Computed values

Calculations on AgSrP [No. 194] with r2SCAN meta-GGA yield a volume of 23 Å³ per atom. When it is measured, the volume is 23.09 Å³/atom (diffraction).
Calculations on MoTa4Nb [No. 156] with PET-OMat-S (machine-learned potential) yield a volume of 18 Å³ per atom.
With MACE-MPA-0+D3(BJ) (machine-learned potential), we obtain for Ga3BP4 [No. 115] a volume of 18 Å³ per atom.
With DFT-LDA, we obtain for Sn2Si3Ge3 [No. 8] a volume of 23 Å³ per atom.
Calculations on CuRhZr4 [No. 65] with HSE06 hybrid DFT yield a volume of 19 Å³ per atom.
With vdW-DF2, we obtain for MoRuNb2 [No. 47] a volume of 17 Å³ per atom.
Calculations on FeNbAs [No. 216] with revTPSS yield a volume of 15 Å³ per atom.
With PBEsol+D3(BJ), we obtain for B4PAs2Sb [No. 25] (+0.5% biaxial strain in the (100) plane) a volume of 14 Å³ per atom.
With DFT (PBEsol), we obtain for zinc fluorotitanate (ZnTiF6) [No. 12] a volume of 14 Å³ per atom.
Calculations on ZnAuPtTi [No. 119] with r2SCAN meta-GGA yield a volume of 16 Å³ per atom.
Calculations on Ba2Sb [I4/mmm] with PET-MAD-S 1.6 (machine-learned potential) yield a volume of 43 Å³ per atom.
With BEEF-vdW, we obtain for Ir5Ni [P4/mmm] a volume of 14 Å³ per atom.
With r2SCAN+rVV10, we obtain for SnSi3 [Imm2] (+1.6% uniaxial strain along [001]) a volume of 23 Å³ per atom.
Calculations on Ga2In3Sc3N8 [No. 10] (+2.4% biaxial strain in the (010) plane) with PET-OMat-S+D3(BJ) (machine-learned potential) yield a volume of 12 Å³ per atom.
Calculations on aluminium orthovanadate (AlVO4) [No. 216] (+2% biaxial strain in the (001) plane) with BLYP+U yield a volume of 22 Å³ per atom.
Calculations on V2C [P-31m] with r2SCAN+SOC yield a volume of 11 Å³ per atom. In experiments on V2C (Pbcn), the volume is 10.99 Å³/atom (diffraction).